{"compound": "SnCdO2", "space_group": "P4mm", "method": "DFT-PBE", "computed lowest direct bandgap [eV]": 1.113}
{"compound": "ordered Ta0.4Nb0.6N", "space_group": "R-3m", "system": "at 20 GPa", "method": "PET-MAD-S 1.6 (machine-learned potential)", "average volume per atom [Å³/atom]": 10.1}
{"compound": "InCu7O4", "space_group": "P2/m", "system": "at 8 GPa", "method": "DFT-PBEsol", "remark": "doubtful", "average volume per atom [Å³/atom]": 12.2}
{"compound": "TaMnFe", "space_group": "Amm2", "method": "PET-OMat-S (machine-learned potential)", "heat of formation [eV per atom]": -0.25}
{"compound": "cubic BaCl2", "space_group": "Fm-3m", "method": "DFT (LDA)", "computed lowest direct bandgap [eV]": 5.339}
{"compound": "ferroelectric orthorhombic HfO2", "method": "DFT-PBE", "remark": "doubtful", "average volume per atom [Å³/atom]": 11.3, "measured": "HfO2 (P21/c): volume 11.53 Å³/atom (diffraction)"}
{"compound": "HgCoAs2O7", "space_group": "C2/c", "method": "PBE+U", "a [Å]": 14.99, "b-axis length [Å]": 5.037, "lattice constant c [Å]": 9.304, "angle between the a and c axes of the conventional cell [degrees]": 101.2}
{"compound": "ZnMnS2", "space_group": "R3m", "method": "SevenNet-0 (machine-learned potential)", "remark": "not the ground state", "heat of formation [eV per atom]": -0.68}
{"compound": "BaPbTi2O6", "space_group": "Pmm2", "method": "DFT-PBE", "ρ_calc [g/cm³]": 6.416, "average nearest-neighbor distance [Å]": 2.025, "a [Å]": 3.908, "b-axis length [Å]": 7.806, "lattice constant c [Å]": 4.550, "average distance from the Pb site to its 4 nearest neighbors [Å]": 2.481}
{"compound": "TaNbSi2", "space_group": "R-3m", "system": "at 5 GPa", "method": "PET-MAD-S 1.6 (machine-learned potential)", "average volume per atom [Å³/atom]": 16.2}
{"compound": "GeSnS3Se", "space_group": "P3m1", "system": "-4.5% biaxial strain in the (0001) plane", "method": "DFT-HSE06", "remark": "doubtful: the step to a band edge, which was taken from another method's bands, may not hold here", "computed bandgap energy [eV]": 0.00}
{"compound": "HgBe2STe2", "space_group": "P3m1", "method": "DFT-PBE", "ρ_calc [g/cm³]": 5.843, "average nearest-neighbor distance [Å]": 2.366, "a [Å]": 4.032, "lattice constant c [Å]": 10.21, "avg. 1NN shell distance (Be site) [Å]": 2.337}
{"compound": "PtZrS4", "system": "nanosheet", "method": "HSE06@PBE", "ionization potential (IP) [eV]": 6.53}
{"compound": "WMo3S7Se", "space_group": "P3m1", "system": "-1% biaxial strain in the (0001) plane", "method": "PBE+D3(BJ)", "mh* (harmonic average over directions) [m0]": 1.049, "energy difference ΔE with respect to the unstrained lattice [meV per atom]": 3.136, "average of the two in-plane principal stresses (tension taken as positive) [GPa]": -2.897}
{"compound": "B2 TaRu", "space_group": "Pm-3m", "method": "DFT-PBE", "average volume per atom [Å³/atom]": 15.9, "measured": "volume 16.19 Å³/atom (diffraction)"}
{"compound": "BiSbTe3", "system": "nanosheet, +1% biaxial strain in its plane", "method": "DFT-PBEsol", "ionization potential (IP) [eV]": 5.20}
{"compound": "NaBe4VO7", "space_group": "P63mc", "method": "PBE+U", "maximum site-projected spin moment [Bohr magnetons]": 0.000}
{"compound": "SnSi11", "space_group": "P3m1", "method": "GFN1-xTB (tight binding)", "lowest q = 0 optical phonon frequency ν_opt (minus sign if imaginary) [1/cm]": 39.41}
{"compound": "HfSe2", "system": "nanosheet, on the lattice of HfS2", "method": "DFT-HSE06", "ionization potential (IP) [eV]": 5.57}
{"compound": "ScTe", "space_group": "P63mc", "method": "DFT-r2SCAN", "remark": "doubtful: it includes the strain energy of another functional's geometry", "total energy with respect to the NiAs structure type [meV per atom]": 458.1}
{"compound": "wurtzite MgO", "system": "-2.4% uniaxial strain along [1-100]", "method": "DFT-PBEsol", "lowest q = 0 optical phonon frequency ν_opt (minus sign if imaginary) [1/cm]": 178.6}
{"compound": "Mg2SnSiO6", "space_group": "R3", "method": "mBJ", "mh* (harmonic average over directions) [m0]": 2.610}
{"compound": "HfNbSn2O8", "space_group": "P-4m2", "method": "DFT-PBE", "remark": "doubtful", "density of states N(E) averaged over approximately EF ± 0.4 eV [states/eV per atom]": 0.249}
{"compound": "CdZn2O3", "space_group": "P3m1", "system": "-2% biaxial strain in the (0001) plane", "method": "DFT-PBE", "a [Å]": 3.305, "lattice constant c [Å]": 17.00, "ρ_calc [g/cm³]": 6.012, "average nearest-neighbor distance [Å]": 2.012, "minimum first-shell coordination distance d_min of Cd [Å]": 2.166, "d_max from Cd to its first coordination shell [Å]": 2.213}
{"compound": "Li3Fe3PdO8", "space_group": "R-3m", "method": "DFT-r2SCAN", "average volume per atom [Å³/atom]": 9.8}
{"compound": "NbWMo2S8", "space_group": "P3m1", "method": "rev-vdW-DF2", "remark": "doubtful", "density of states N(E) averaged over approximately EF ± 0.4 eV [states/eV per atom]": 0.185}
{"compound": "Sn3Si5C4Ge4", "space_group": "P3m1", "method": "DFT (LDA)", "average volume per atom [Å³/atom]": 17.2}
{"compound": "SnGeSb4Te8", "space_group": "Cm", "system": "+2.4% biaxial strain in the (001) plane", "method": "DFT-PBEsol", "computed bandgap energy [eV]": 0.00}
{"compound": "HfZr2TiN4", "space_group": "Cccm", "method": "DFT-PBEsol", "heat of formation [eV per atom]": -1.90}
{"compound": "Zr4GeAlC2", "space_group": "P-6m2", "method": "DFT-PBE", "a [Å]": 3.332, "lattice constant c [Å]": 14.18, "ρ_calc [g/cm³]": 5.951, "average nearest-neighbor distance [Å]": 2.473}
{"compound": "SnNiTe2", "space_group": "R-3m", "method": "DFT-r2SCAN", "remark": "doubtful: it includes the strain energy of another functional's geometry", "heat of formation [eV per atom]": -0.07}
{"compound": "GaAl3N4", "space_group": "Pm", "system": "+2.4% uniaxial strain along [100]", "method": "DFT-PBEsol", "average volume per atom [Å³/atom]": 10.8}